Calculated properties

At the GGA-PBEsol level, monoclinic AlN3Sc2 in C2/m (uniaxial strain ε = -1.5% along [100]) shows a hole mass (harmonic mean over directions) of 0.418 m_e, an energy relative to the unstrained cell of 3.221 meV/atom and a uniaxial stress, positive in tension of -6.499 GPa.

At the GGA-PBEsol level, monoclinic As3Ga2PSb2 in Pm shows a lowest optical phonon at the zone centre (negative if imaginary) of 44.03 cm⁻¹.

As measured, Si0.5Ge0.5 (diamond-type random alloy, Fd-3m) has a highest zone-centre phonon of 490 cm⁻¹ (film, 300 K, Raman scattering). According to GGA-PBEsol, wurtzite GeSi in P63mc (remark: without LO-TO splitting) has a highest zone-center phonon frequency of 404 cm⁻¹.

According to PBE+U, orthorhombic Mg2Mn3O8 in Pmn21 has a volume of 10.6 Å³ per atom.

At the r²SCAN level, triclinic CrMoO6Sr2 in P-1 shows a net magnetic moment of 0.20 μB per atom.

According to PET-OMAD-S+D3(BJ) (machine-learned potential), RbMg2AsSe in I-4m2 (-1.5% biaxial strain in the (001) plane, other dimensions held) (remark: without LO-TO splitting) has a highest zone-center phonon frequency of 340 cm⁻¹.

At the GGA-PBEsol level, GaAlN2 in R3m (+1% biaxial strain in the (11-20) plane) shows a lattice constant a of 3.158 Å, a lattice constant c of 15.52 Å, a density of 4.669 g/cm³, a mean distance to the nearest neighbour of 1.915 Å, a shortest distance from N to its first shell of neighbours of 1.902 Å and a longest distance from N to its first shell of neighbours of 1.971 Å.

As measured, GaN (Fm-3m) has a bulk modulus of 208 GPa (NaCl type, high-pressure phase, equation-of-state fit, high-pressure X-ray diffraction). At the vdW-DF2 level, rock-salt gallium mononitride in Fm-3m shows a bulk modulus of 140 GPa.

When ReSSe (alloy, P-1) is measured, the optical gap is 1.39 eV (exciton peak in optical absorption). According to GLLB-SC, triclinic ReSSe in P-1 has a computed band gap of 1.61 eV.

At the LDA level, cubic HfO6PbSr2 in Fm-3m shows a volume of 14.2 Å³ per atom.

According to PBE+U, Rb2CrMo3O12 in R-3m has a largest spin moment on one atom of 2.010 μB.

According to GGA-PBE, tetragonal Au3Fe2 in I4/mmm (remark: doubtful) has a spin polarisation near the Fermi level of -65.31 %.

At the LDA level, cubic Al2Rh in Fm-3m shows a volume of 16.1 Å³ per atom.

At the r²SCAN level, rhombohedral Li2NbO6Sb in R-3 (uniaxial strain ε = -1% along [11-20]) shows a computed smallest direct gap of 3.875 eV.

Measurements on LuAlO3 (P63/mmc) find a = 3.614, c = 10.5 Å. Measurements on LuAlO3 (perovskite, Pnma) find a density of 8.3 g/cm³ (single crystal, Ce-activated). According to GGA-PBEsol, hexagonal LuAlO3 (lutetium orthoaluminate) in P63/mmc has a density of 7.348 g/cm³, a mean distance to the nearest neighbour of 1.928 Å, a lattice constant a of 3.369 Å, a lattice constant c of 11.49 Å and a mean distance from the Lu site to its 6 nearest neighbours of 2.208 Å.

According to GW (G₀W₀@PBE), rhombohedral KNbO3 in R3m (-0.8% biaxial strain in the (0001) plane) has a computed band gap of 3.77 eV.

At the r²SCAN level, FeB-type titanium monosilicide in Pnma (uniaxial strain ε = -3.6% along [100]) shows a density of states within about 0.2 eV of the Fermi level of 0.262 states/eV per atom.

At the HSE06@PBE level, orthorhombic AlGa2P3 in Imm2 shows a computed band gap of 2.28 eV.

According to PBE+D3(BJ), hexagonal SbScSe2Te2 in P-6m2 has a computed band gap of 0.00 eV.

At the PET-OMAD-S (machine-learned potential) level, hexagonal InMo3Te3 in P63/m shows a formation energy of -0.21 eV per atom.

At the PBE+D3(BJ) level, monoclinic SSeSn in Cm (ε_biax = -1.2% in the (100) plane) shows a lattice constant a of 13.71 Å, a lattice constant b of 3.713 Å, a lattice constant c of 8.650 Å, a density of 5.335 g/cm³, a mean distance to the nearest neighbour of 2.622 Å and a shortest distance from Sn to its first shell of neighbours of 2.570 Å.

According to LDA, tetragonal Mg2SSe in P-4m2 (remark: doubtful: the pseudopotential, basis or grid may have caused an error) has a lowest optical phonon at the zone centre (negative if imaginary) of 152.5 cm⁻¹.

At the MACE-MPA-0 (machine-learned potential) level, ScGa2AlO6 in P4/mmm (at 6 GPa) shows a volume of 11.5 Å³ per atom.

At the MACE-MPA-0 (machine-learned potential) level, orthorhombic MnNi2Pt in Cmmm (remark: not the ground state) shows a volume of 13.0 Å³ per atom.